compound; symmetry; system; functional; result; expt.
wurtzite aluminium arsenide; #186; (0001) biaxial strain, ε = -1.5%; LDA; "lattice constant a 3.922 Å; lattice constant c 6.598 Å; density 3.850 g/cm³; mean distance to the nearest neighbour 2.420 Å; shortest distance from As to its first shell of neighbours 2.420 Å; longest distance from As to its first shell of neighbours 2.446 Å"; unstrained AlAs (cubic, F-43m): density = 3.76 g/cm³ (300 K)
MnP-type iron monoarsenide; -; (100) biaxial strain, ε = -1.5%; PBEsol; "lattice constant a 5.450 Å; lattice constant b 3.171 Å; lattice constant c 5.871 Å; density 8.561 g/cm³; mean distance to the nearest neighbour 2.299 Å; shortest distance from As to its first shell of neighbours 2.299 Å"; "FeAs (orthorhombic MnP-type, Pnma): a = 5.442, b = 3.373, c = 6.028 Å (300 K, Pnma setting, diffraction, on the paper's own axes); unstrained FeAs (Pnma): density = 7.83 g/cm³ (298 K)"
SiGe5N8; #6; (001) biaxial strain, ε = +3%; PBE; "lattice constant a 8.310 Å; lattice constant b 3.184 Å; lattice constant c 7.995 Å; density 4.621 g/cm³; mean distance to the nearest neighbour 1.844 Å; shortest distance from Ge to its first shell of neighbours 1.853 Å"; -
LiBiV2O7; #5; +0.8% [001] uniaxial strain; PBEsol; "lattice constant a 7.097 Å; lattice constant b 8.706 Å; lattice constant c 4.957 Å; density 4.720 g/cm³; mean distance to the nearest neighbour 1.789 Å; shortest distance from Bi to its first shell of neighbours 2.215 Å"; -